DFT results

| Compound | Space group | System | Functional | Remark | Calculated electronic band gap [eV] | experimental value |
|---|---|---|---|---|---|---|
| CaPt<sub>2</sub>AlSi | P4/nmm | - | r2SCAN | - | 0.00 | - |
| Cs<sub>2</sub>(NO<sub>2</sub>)(NO<sub>3</sub>) | Ima2 | - | r2SCAN+rVV10 | - | 2.78 | - |
| Rb2(SH)I | P21/m | - | G0W0 with spin-orbit coupling | - | 5.97 | - |
| ordered Ga<sub>1.9375</sub>Al<sub>0.0625</sub>O<sub>3</sub> | R3 | - | B3LYP | - | 4.70 | - |
| Zr<sub>2</sub>InN | P6<sub>3</sub>/mmc | - | HSE06 | - | 0.00 | - |
| Sr<sub>2</sub>ErMoO<sub>6</sub> | P2<sub>1</sub>/c | - | HSE06 | 4f levels left out | 1.20 | - |
| In<sub>10</sub>Si<sub>2</sub>O<sub>19</sub> | Cmc2<sub>1</sub> | - | HSEsol | - | 2.48 | - |
| In2MoO6 | P321 | - | r2SCAN+rVV10 | - | 2.43 | - |
| Cs<sub>2</sub>RbYF<sub>6</sub> | Fm-3m | - | r2SCAN | - | 7.22 | - |
| ordered RuSe<sub>0.5</sub>S<sub>1.5</sub> | P2<sub>1</sub> | - | r2SCAN | - | 0.71 | - |
| HfTe4 | P21/m | - | HSE06 | - | 0.68 | - |
| InAlSe2 | I4/mcm | - | HSE06 | - | 0.12 | - |
| BaSrCaPd3O6 | Fmmm | no spin | r2SCAN | - | 1.61 | - |
| monoclinic SrAl<sub>2</sub>O<sub>4</sub> | - | - | HSE06 | - | 6.02 | band gap = 6.5 eV |
| BiB<sub>31</sub>N<sub>32</sub> | Imm2 | - | HSE06+D3 | - | 1.81 | - |
| ordered Mg<sub>0.125</sub>Cd<sub>0.875</sub>BeO<sub>2</sub> | I-4 | - | r2SCANh | - | 2.94 | - |
| Ca<sub>2</sub>Cu | Pnma | - | optB86b-vdW | - | 0.00 | - |
| Cu<sub>3</sub>SbSe<sub>4</sub> | Pmn2<sub>1</sub> | - | r2SCANh | - | 0.00 | Cu3SbSe4 (I-42m): band gap = 0.31 eV |
| Mg2SnSi(SO4)6 | R3 | - | r2SCANh | - | 5.10 | - |
| ferroelectric LiNbO<sub>3</sub> | R3c | - | G0W0 with spin-orbit coupling | - | 5.34 | band gap = 4.0 eV (trigonal) |
| Cu<sub>2</sub>CdSnTe<sub>3</sub>S | Cm | - | HSE06 | - | 0.73 | - |
| LiRu<sub>2</sub>B<sub>2</sub> | P4/mbm | - | r2SCAN | - | 0.00 | - |
| Dy<sub>3</sub>Cu<sub>4</sub>Sn<sub>4</sub> | Immm | - | r2SCAN | 4f levels left out | 0.00 | - |
| MgB<sub>7</sub> | Imma | - | an optimally tuned hybrid | - | 2.25 | band gap = 1.9 eV (single crystal, UV-vis spectroscopy) |